{"compound": "rhombohedral Sb2S3", "space_group": "R-3m", "system": "+1.5% biaxial strain parallel to (0001)", "experiment": "unstrained Sb2S3 (Pnma): volume = 24.22 Å³/atom (128 K, diffraction)", "method": "LDA", "V/N [Å3/atom]": 23.3}
{"compound": "trigonal In3P2As", "space_group": "P3m1", "method": "MACE-MPA-0 (machine-learned potential)", "V/N [Å3/atom]": 27.6}
{"compound": "monoclinic V2NbTaN4", "space_group": "Pm", "system": "[100] axis strained uniaxially by +0.75%", "method": "PET-OMat-S (machine-learned potential)", "V/N [Å3/atom]": 9.9}
{"compound": "TiWO5", "space_group": "Pmn21", "method": "WC", "V/N [Å3/atom]": 13.1}
{"compound": "orthorhombic Al9MoTaTi", "space_group": "Fmm2", "method": "RPBE", "V/N [Å3/atom]": 15.8}
{"compound": "HfZrN2", "space_group": "P-6m2", "system": "+2.4% biaxial strain in the (0001) plane", "method": "GGA-PBE", "V/N [Å3/atom]": 12.4}
{"compound": "B2 PdMg", "experiment": "volume = 15.78 Å³/atom (diffraction)", "method": "EAM (force field)", "V/N [Å3/atom]": 17.9}
{"compound": "orthorhombic Nb2TaC3", "space_group": "Immm", "method": "GGA-PBE", "V/N [Å3/atom]": 11.3}
{"compound": "chalcopyrite CuBS2", "system": "+2.4% biaxial strain parallel to (001)", "method": "PET-OMAD-S (machine-learned potential)", "V/N [Å3/atom]": 14.0}
{"compound": "L21 FeRu2Si", "method": "MACE-MPA-0 (machine-learned potential)", "V/N [Å3/atom]": 13.0}
{"compound": "delta-TiH2", "space_group": "Fm-3m", "system": "at 4.5 GPa", "experiment": "TiH2 (Fm-3m) at ambient pressure: volume = 7.25 Å³/atom (diffraction)", "method": "BLYP", "V/N [Å3/atom]": 7.2}
{"compound": "orthorhombic SnCa", "space_group": "Cmcm", "method": "r²SCAN", "V/N [Å3/atom]": 30.4}
{"compound": "rhombohedral CGe2Si2", "space_group": "R3m", "system": "at a pressure of 1 GPa", "method": "GGA-PBE", "V/N [Å3/atom]": 17.1}
{"compound": "HfTiS4", "space_group": "P-3m1", "method": "r²SCAN+rVV10", "V/N [Å3/atom]": 20.8}
{"compound": "HfTiV2O8", "space_group": "C222", "system": "-1.5% biaxial strain in the (010) plane", "method": "GGA-PBEsol", "V/N [Å3/atom]": 11.5}
{"compound": "monoclinic Bi2ScNaSb2", "space_group": "Pm", "method": "AM05", "V/N [Å3/atom]": 27.0}